Task: estimate the DFT-HSE06 result for Rb2In2As2O (C2/m, #12).
Answer: volume 28.0 Å³/atom

Q: What does DFT-r2SCAN give for In2Au4BiSb (Amm2, #38)?
A: The volume is 22.4 Å³/atom.

Q: What does DFT-PBEsol give for ordered MgSe0.5S2.5 (C2/c, #15)?
A: The volume is 20.0 Å³/atom.

Q: What does DFT-r2SCAN give for YBiO4 (C2/c)?
A: The volume is 13.2 Å³/atom.

Task: estimate the DFT-r2SCAN result for CaAg2Ge2 (I4/mmm, #139).
Answer: volume 20.4 Å³/atom
When it is measured, the volume is 20.49 Å³/atom (diffraction).

Task: estimate the PET-MAD-S 1.6 (machine-learned potential) result for wurtsalt ZnZrN2 (P3m1).
Answer: volume 12.2 Å³/atom

Task: estimate the SevenNet-l3i5 (machine-learned potential) result for NiTi (Pnma, #62).
Answer: volume 13.7 Å³/atom
In experiments on NiTi (P21/m), the volume is 13.70 Å³/atom (diffraction).

Q: What does DFT-r2SCAN give for Pt8Al (I4/mmm, #139)?
A: The volume is 15.0 Å³/atom.

Task: estimate the DFT-PBEsol result for Mn2Co3NiAu2N (Fmm2).
Answer: volume 11.6 Å³/atom

Task: estimate the MACE-MPA-0 (machine-learned potential) result for ordered Mg0.25Cd0.125Hg0.125Zn0.5Te (Amm2, #38).
Answer: volume 32.7 Å³/atom

Task: estimate the B3PW91 result for LaLuO2Te (I4mm, #107).
Answer: volume 20.4 Å³/atom

Q: What does DFT-PBEsol give for PrIrGe (Pnma, #62)?
A: The volume is 18.8 Å³/atom.

Q: What does DFT-PBEsol give for SrCa3SiGe (Pm)?
A: The volume is 28.3 Å³/atom.

Task: estimate the r2SCAN+D3(BJ)-ATM+SOC result for wolfram.
Answer: volume 15.8 Å³/atom
As measured, W (Im-3m) has a volume of 15.85 Å³/atom (298 K, diffraction).

Task: estimate the DFT-PBEsol result for PbSnS2 (C2/m, #12).
Answer: volume 24.6 Å³/atom

Task: estimate the DFT-HSE06 result for Ca2Nb4Ir3Pt (Amm2, #38).
Answer: volume 20.6 Å³/atom